Q: What does HSE06+D3 give for GeSi11C12 in Pm?
A: The average volume per atom is 10.2 A^3/atom.

Task: estimate the DFT-r2SCAN result for a neutral vacancy on the O sublattice in monoclinic Nd$_7$ThRu$_8$O$_{24}$ (neodymium thorium ruthenium oxide) in Pm, monoclinic (O-rich regime).
Answer: defect formation energy 4.25 eV

In experiments on SmNbO4 (C2/c), the band gap is 4.95 eV (monoclinic fergusonite, powder, UV-vis diffuse reflectance).
Task: estimate the DFT-HSE06 result for SmNbO4 in C2/c (remark: 4f levels left out).
Answer: calculated energy band gap 5.25 eV

Task: estimate the DFT-r2SCAN result for triclinic Ga$_5$V$_4$O$_{16}$(PO$_4$)·H$_2$O in P1, triclinic.
Answer: optical dielectric constant calculated with r2SCAN 2.73

Q: What does HSE06+D3 give for WBSeS2 in R3m?
A: The magnetization M is 0.00 Bohr magnetons per atom.

Task: estimate the DFT-r2SCAN result for La3InB in Pm-3m.
Answer: density 5.89 g/cm3, energy relative to competing phases 196 meV/atom, cohesion energy 4.35 eV per atom and total density of states (TDOS) at E$_F$ 1.05 per eV per atom

Task: estimate the DFT-HSE06 result for monoclinic Ag$_6$AuBi$_5$Cl$_{36}$Cs$_{12}$ in C2/m, monoclinic.
Answer: formation energy from the elements -1.40 eV per atom

Q: What does derived from HSE06, and from the study of self-trapping (r2SCAN, with the carrier's self-interaction removed), with any spin-orbit correction give for Cs2CuAlCl5F in P-1?
A: The calculated E$_g$ (incl. any SOC shift) − STH level depth is 2.55 eV.

Q: What does DFT-r2SCAN give for monoclinic N$_3$O$_2$P$_2$Sc in P2$_1$/c, monoclinic?
A: The density is 3.54 g/cm3, the energy relative to competing phases is -12 meV/atom and the cohesion energy is 5.62 eV per atom.

Q: What does DFT-r2SCAN give for Y4Rh3Pt9 in Pm-3m?
A: The average volume per atom is 17.0 A^3/atom.

Task: estimate the r2SCAN, with a core hole result for tetragonal Cs$_2$UO$_4$ (cesium uranium oxide) in I4/mmm, tetragonal (element: O).
Answer: average O 1s binding energy (core-hole method) 528.20 eV and site-to-site spread in O 1s binding energy (max − min) 0.52 eV

Task: estimate the DFT-r2SCAN result for the (100) surface of InAlO3 in Pnma.
Answer: surface energy γ 0.67 J m-2

Q: What does DFT-HSE06 give for monoclinic BaGd$_2$Lu$_2$NO$_7$Rb$_3$ in Cm, monoclinic?
A: The calculated energy band gap is 2.75 eV.

Measurements on IrTe2 (C2) find a volume of 23.77 Å³/atom (100 K, diffraction).
Task: estimate the r2SCAN+rVV10 result for 1T-IrTe$_2$.
Answer: average volume per atom 24.4 A^3/atom

Task: estimate the r2SCAN+rVV10 result for Tl3LuInAlCl18 in P21212.
Answer: average volume per atom 27.9 A^3/atom

Q: What does r2SCAN+rVV10 give for the (100) surface of Os2As2TeSe in P21?
A: The surface energy γ is 1.17 J m-2.

Task: estimate the DFT-r2SCAN result for CaGa in Pnma.
Answer: formation energy from the elements -0.54 eV per atom

Task: estimate the DFT-HSE06 result for monoclinic In$_2$Ga$_7$Te$_9$ (indium gallium telluride) in C2/m, monoclinic.
Answer: calculated energy band gap 1.83 eV

Task: estimate the DFT-PBEsol result for Zr2PdPt6Au in C2/m.
Answer: shear modulus μ 90 GPa and Young's modulus of elasticity 238 GPa

Task: estimate the DFT-r2SCAN result for rhombohedral Ga$_4$C$_3$ (gallium carbide) in R-3m, rhombohedral.
Answer: calculated minimum direct band gap 1.47 eV

Task: estimate the DFT-HSE06 result for orthorhombic CsOsO$_4$ (cesium osmium oxide) in Pbcn, orthorhombic.
Answer: calculated energy band gap 1.83 eV

Q: What does DFT-r2SCAN give for He in an interstitial position in trigonal C$_4$O$_2$Zr$_9$ in P-3c1, trigonal?
A: The binding energy of a single interstitial He atom is -2.16 eV, the relaxation volume of one He interstitial is 3.4 Å³ and the ΔM$_{tot}$ of the cell on adding one He atom is -5.89 μ_B.

Task: estimate the r2SCAN+rVV10 result for trigonal TlBaSn$_2$N$_2$ (thallium barium tin nitride) in P-3m1, trigonal.
Answer: magnetization M 0.00 Bohr magnetons per atom

Q: What does r2SCAN+rVV10 give for the (110) cubic Mg-Ir compound MgIr surface in Pm-3m, cubic?
A: The surface energy γ is 1.94 J m-2.